Simulation summary

## Li2CdSnS4 (No. 121), ε_biax = -1.5% in the (001) plane
MACE-MPA-0+D3(BJ) (machine-learned potential) results
volume: 21.8 Å³ per atom
experimental value: unstrained Li2CdSnS4 (Pmn21): volume 22.48 Å³/atom (296 K, diffraction)

## TaW3 (No. 129)
PBEsol results
remark: without LO-TO splitting
highest zone-center phonon: 215 cm⁻¹

## CdSnP2 (No. 122), keeping the ZnSnP2 lattice
HSE06 results
calculated band gap: 1.87 eV
experimental value: unstrained CdSnP2 (chalcopyrite, I-42d): band gap 1.17 eV (direct, lowest interband transition A)

## AuCu2Zn (P4/mmm)
MN12-SX results
density of states within about 0.2 eV of the Fermi level: 0.229 states/eV per atom
mean Fermi velocity: 13.03 10⁵ m/s

## Ta5WCN5 (No. 156)
HSE06 results
volume: 10.7 Å³ per atom

## AlSbO3 (No. 160)
LAK results
formation energy: -2.31 eV per atom

## In2GaAl2Sb5 (No. 44)
PET-OMat-S (machine-learned potential) results
remark: without LO-TO splitting
highest zone-center phonon: 296 cm⁻¹

## VHfTaC3 (Imm2)
LDA results
volume: 10.5 Å³ per atom

## Nb2Ti3Ir (No. 166), keeping the Zr2Ti3Ir lattice
LDA results
density of states within about 0.2 eV of the Fermi level: 1.077 states/eV per atom

## Sr2ScAuO6 (No. 225)
HSE06 results
remark: doubtful
electron effective mass: 0.54 electron masses

## K2CaCdBiSb (No. 24)
r²SCAN results
volume: 35.6 Å³ per atom

## Pd2AgAl (P4/mmm)
HSE06 results
elastic Debye temperature: 306.7 K

## Ge5C (P-6m2), on the lattice of Si5C
r²SCAN results
lowest optical phonon at the zone centre (negative if imaginary): 27.59 cm⁻¹

## Pt4Pd6LiNi (No. 139)
MACE-MPA-0 (machine-learned potential) results
volume: 14.8 Å³ per atom

## ZrCuIn (No. 194)
MS0 results
formation energy: -0.33 eV per atom

## CdCu4S4Se (R3m)
PET-MAD-S 1.6 (machine-learned potential) results
shear modulus (Hill average): 16.87 GPa
Young's modulus (Hill average): 47.24 GPa
elastic constant C11: 98.37 GPa
elastic constant C12: 68.76 GPa
elastic constant C13: 62.47 GPa
elastic constant C33: 126.2 GPa

## Hf3ZrRu4Sb4 (P-43m)
PBEsol results
longitudinal speed of sound in a polycrystal: 4.649 km/s
transverse speed of sound in a polycrystal: 2.235 km/s
elastic Debye temperature: 273.8 K

## RbMg4As3 (P4/mmm)
r²SCAN+D4 results
remark: doubtful: it includes the strain energy of another functional's geometry
formation energy: -0.81 eV per atom

## HfAuCu4 (No. 216), at 8 GPa
WC results
calculated band gap: 0.00 eV

## Ba2MgF6 (I4/mmm)
r²SCAN results
lattice constant a: 4.033 Å
lattice constant c: 16.39 Å
density: 5.145 g/cm³
mean distance to the nearest neighbour: 2.242 Å
shortest distance from Ba to its first shell of neighbours: 2.593 Å
longest distance from Ba to its first shell of neighbours: 3.186 Å

## Mg3ZnO4 (No. 47), ε_biax = +1.2% in the (001) plane
PBEsol results
energy relative to the unstrained cell: 2.817 meV/atom
mean in-plane stress, positive in tension: 4.220 GPa

## SiGe3Cl8 (No. 6)
HSE06+D3 results
density: 2.368 g/cm³
mean distance to the nearest neighbour: 2.113 Å
lattice constant a: 6.808 Å
lattice constant b: 4.143 Å
lattice constant c: 13.17 Å
β of the conventional cell: 90.78 °

## Cu2In (No. 15), ε_biax = +2.4% in the (010) plane
CHGNet 0.3.0 (machine-learned potential) results
remark: without LO-TO splitting
highest zone-center phonon: 156 cm⁻¹

## In2Ga2N3Sb (No. 160), at 4 GPa
HSE12 results
density of states within about 0.2 eV of the Fermi level: 0.079 states/eV per atom